First-principles data

tetragonal KIn₂ClBr₂ [I4/mmm, tetragonal], neutral vacant potassium site (Va_K), supercell of 30 atoms | HSE06 | calculated widest gap near the Fermi level 2.218 eV | calculated gap between filled and empty levels 0.000 eV
orthorhombic MgVO₃ [Cmcm, orthorhombic], antimony-for-magnesium substitution (Sb_Mg), 1 in every 6 substituted | HISS | calculated widest gap near the Fermi level 3.869 eV | calculated gap between filled and empty levels 3.869 eV | net spin moment of the cell 7 μB | largest spin moment on one atom 1.574 μB
hexagonal GaTe [P63/mmc] | HSE06+D3(BJ) | calculated widest gap near the Fermi level 0.910 eV | calculated gap between filled and empty levels 0.910 eV; vs observed: GaTe (P63/mmc): smallest direct gap 1.45 eV (film, optical transmission)
ZrS2I2 [C2/m] | N12-SX | calculated widest gap near the Fermi level 2.222 eV | calculated gap between filled and empty levels 2.222 eV
trigonal TiSn₃S₈ [P3m1, trigonal], neutral sulfur-on-tin antisite defect (S_Sn) (site 3 of 3), supercell of 48 atoms | HSE03 (remark: doubtful: the cells may differ in a second way, such as a distortion that only some of them made, so their differences needn't come from the stated change) | calculated widest gap near the Fermi level 1.255 eV | calculated gap between filled and empty levels 1.255 eV
monoclinic ordered In₀.₂₅Al₀.₇₅N [Pm, monoclinic], carbon-for-nitrogen substitution (C_N) (site 2 of 8), 1 in every 16 substituted | HSE06 | calculated widest gap near the Fermi level 1.788 eV | calculated gap between filled and empty levels 1.230 eV | net spin moment of the cell 1 μB | largest spin moment on one atom 0.463 μB
orthorhombic Rb₂Mn₃Se₄ [Ibam, orthorhombic], neutral vacant selenium site (Va_Se), supercell of 36 atoms | r2SCAN0 (remark: not the ground state) | calculated widest gap near the Fermi level 2.645 eV | calculated gap between filled and empty levels 2.645 eV | net spin moment of the cell 60 μB | largest spin moment on one atom 4.581 μB
kesterite Cu2ZnGeS4 [I-4], Hf substituting for Cu (site 1 of 2), 1 in 10 | AM05 | calculated widest gap near the Fermi level 0.368 eV | calculated gap between filled and empty levels 0.000 eV; vs observed: undoped Cu2ZnGeS4 (I-4): band gap 2.07 eV (300 K, optical transmission)
monoclinic Hg₂Zn₃Se₂Te₃ [Cm, monoclinic], neutral mercury-on-zinc antisite defect (Hg_Zn) (site 3 of 3), supercell of 30 atoms | HSE06 | calculated widest gap near the Fermi level 0.625 eV | calculated gap between filled and empty levels 0.625 eV
YCo3O6 [C2/m], Mn substituting for Co (site 1 of 2), 1 in 9 | HSEsol (remark: doubtful) | calculated widest gap near the Fermi level 2.433 eV
tetragonal Ga₄Al₂P₃As₃ [P-4m2, tetragonal], indium-for-gallium substitution (In_Ga) (site 1 of 2), 1 in every 16 substituted | HSE06 | calculated widest gap near the Fermi level 1.876 eV | calculated gap between filled and empty levels 1.876 eV
ScGa4Al3N8 [Cm] | HSE06 | calculated widest gap near the Fermi level 4.010 eV | calculated gap between filled and empty levels 4.010 eV
monoclinic In₂GaAs₃ [P2₁, monoclinic] | HSE06 | calculated widest gap near the Fermi level 0.649 eV | calculated gap between filled and empty levels 0.649 eV
monoclinic LuTaO₄ [P2₁/c, monoclinic], niobium-for-tantalum substitution (Nb_Ta), 1 in every 8 substituted | PBEsol (remark: doubtful: the cell isn't fully relaxed) | calculated widest gap near the Fermi level 3.456 eV | calculated gap between filled and empty levels 3.456 eV
tetragonal AgBiCr₂O₈ [I-4, tetragonal], molybdenum-for-chromium substitution (Mo_Cr) (site 1 of 2), 1 in every 8 substituted | r2SCAN | calculated widest gap near the Fermi level 1.539 eV | calculated gap between filled and empty levels 1.539 eV
monoclinic MoBr₄ [C2/m, monoclinic], chlorine-for-bromine substitution (Cl_Br) (site 1 of 3), 1 in every 24 substituted | HSEsol | calculated widest gap near the Fermi level 0.574 eV | calculated gap between filled and empty levels 0.574 eV | net spin moment of the cell 6 μB | largest spin moment on one atom 1.072 μB
GeS, indium-for-germanium substitution (In_Ge) in a sheet, 1 in every 16 substituted | HISS | calculated widest gap near the Fermi level 1.839 eV | calculated gap between filled and empty levels 1.839 eV | net spin moment of the cell 1 μB | largest spin moment on one atom 0.221 μB
LiLa2O3H [Immm], Zr substituting for La, 25% Zr | HSE06 | calculated widest gap near the Fermi level 3.069 eV | calculated gap between filled and empty levels 0.000 eV
wurtzite-derived BeSiN₂, gold-for-beryllium substitution (Au_Be), 1 in every 8 substituted | DD-r2SCANH | calculated widest gap near the Fermi level 3.785 eV | calculated gap between filled and empty levels 2.303 eV | net spin moment of the cell 1 μB | largest spin moment on one atom 0.387 μB
Zn3In2Se6 [P3m1] | PBE0 | calculated widest gap near the Fermi level 1.037 eV | calculated gap between filled and empty levels 1.037 eV
LiHZnCO4 [Pmn21], S substituting for O (site 3 of 4), 1 in 16 | r2SCAN+D4 | calculated widest gap near the Fermi level 4.159 eV | calculated gap between filled and empty levels 4.159 eV
tetragonal LiCaUF₈ [I-4, tetragonal], tungsten-for-uranium substitution (W_U), 1 in every 4 substituted | HSE06 (remark: doubtful) | calculated widest gap near the Fermi level 2.696 eV
triclinic YMnGeO₅ [P-1, triclinic], indium-for-germanium substitution (In_Ge), 1 in every 4 substituted | DD-r2SCANH | calculated widest gap near the Fermi level 2.999 eV | calculated gap between filled and empty levels 2.999 eV | net spin moment of the cell 1 μB | largest spin moment on one atom 3.477 μB
Zn4SSe2Te [I-4], neutral Se vacancy (site 1 of 2), 32-atom cell | HSE12 | calculated widest gap near the Fermi level 1.953 eV | calculated gap between filled and empty levels 1.953 eV
monoclinic ScSnF₅ [C2/c, monoclinic] | HSE06 | calculated widest gap near the Fermi level 5.074 eV | calculated gap between filled and empty levels 5.074 eV
wolframite-type MgMoO₄, silicon-for-magnesium substitution (Si_Mg), 25% Si-doped | DD-r2SCANH (remark: doubtful: a hybrid seldom loses a moment, so this one has probably kept a false state from its start) | calculated widest gap near the Fermi level 2.443 eV | calculated gap between filled and empty levels 2.443 eV | net spin moment of the cell 0.000 μB | largest spin moment on one atom 0.562 μB; vs observed: undoped MgMoO4 (C2/m): band gap 4.97 eV (single crystal, optical absorption edge)
cubic perovskite SrSiO₃, iridium-for-strontium substitution (Ir_Sr), 1 in every 8 substituted | HSE06 | calculated widest gap near the Fermi level 2.820 eV | calculated gap between filled and empty levels 2.820 eV | net spin moment of the cell 3 μB | largest spin moment on one atom 2.432 μB
monoclinic Cd₂Sn₂P₃Sb [C2, monoclinic] | r2SCAN | calculated widest gap near the Fermi level 0.423 eV | calculated gap between filled and empty levels 0.423 eV
orthorhombic In₃Al₄N₇ [Imm2, orthorhombic] | HSE06 | calculated widest gap near the Fermi level 1.961 eV | calculated gap between filled and empty levels 1.961 eV
HgAsP [R3m], Sb substituting for P, 1 in 16 | mTASK | calculated widest gap near the Fermi level 0.518 eV | calculated gap between filled and empty levels 0.518 eV
anatase TiO₂ [I4₁/amd, tetragonal], phosphorus-for-titanium substitution (P_Ti), 1 in every 10 substituted | PBEsol | calculated widest gap near the Fermi level 2.127 eV | calculated gap between filled and empty levels 0.000 eV; vs observed: undoped TiO2 (anatase, I41/amd): band gap 3.2 eV
triclinic InAl₅As₆ [P1, triclinic], neutral vacant aluminum site (Va_Al) (site 3 of 3), supercell of 36 atoms | AM05 | calculated widest gap near the Fermi level 1.289 eV | calculated gap between filled and empty levels 0.000 eV